Calculated properties

| crystal | space group | system | functional | remark | result | expt. |
|---|---|---|---|---|---|---|
| HfTiCSi | Pmn21 | +2.4% biaxial strain in the (001) plane | SCAN | - | density of states within about 0.2 eV of the Fermi energy 0.442 states/eV per atom; energy relative to the unstrained structure 15.66 meV per atom; direction-averaged in-plane stress σ_ip (positive for tension) 6.911 GPa | - |
| PbSiGe2 | Pm | P1 order with 67% unlike pairs | PET-OMat-S (machine-learned potential) | - | ΔH_f 0.22 eV/atom | - |
| PbAu2Se4 | I41/a | - | MACE-MPA-0 (machine-learned potential) | - | second-order elastic constant C44 9.91 GPa; Poisson's ratio (Hill) 0.399; isotropic aggregate V_P 2.450 km s⁻¹; shear sound speed (polycrystalline) 1.003 km s⁻¹; Debye temperature (elastic) 113.2 K | - |
| AuMn | Pm-3m | on the lattice of AuZn | MS2 | - | magnetic moment per atom 2.09 μB per atom | - |
| zinc-blende AlAs | F-43m | - | LDA | without LO-TO splitting | top zone-centre optical mode 360 1/cm | highest zone-centre phonon = 363 cm⁻¹ (zinc blende, Raman) |
| Ni2GaAs | Pmc21 | +4.5% shear strain between [010] and [001] | PBE | - | mean NN distance 2.360 angstrom; distance from gallium to the closest atom in its first coordination shell 2.360 angstrom; distance from Ga to its farthest first-shell neighbor 2.603 angstrom | - |
| ZnIn2Se4 | I-4 | -1% biaxial strain in the (001) plane | PW91 | - | theoretical VBM–CBM gap 0.94 eV | unstrained ZnIn2Se4 (defect chalcopyrite, I-4): band gap = 1.82 eV (photoelectric) |
| CuI | - | sheet | PBEsol | - | ΔH_f -0.28 eV/atom | - |
| monoclinic InGaO3 | - | at 2.5 GPa | LDA | - | conduction-band effective mass 0.19 m₀ | - |
| In4BAs2Sb3 | R3m | - | LDA | - | theoretical VBM–CBM gap 0.00 eV | - |
| Pb2ZrTiO6 | P4/mmm | at 6 GPa | PBE | - | theoretical VBM–CBM gap 1.67 eV | - |
| CoSnH3 | Cmcm | +3% uniaxial strain along [001] | PBE+D3(BJ) | - | density of states within about 0.2 eV of the Fermi energy 0.394 states/eV per atom; energy relative to the unstrained structure 2.196 meV per atom; uniaxial normal stress (compression negative) 2.490 GPa | - |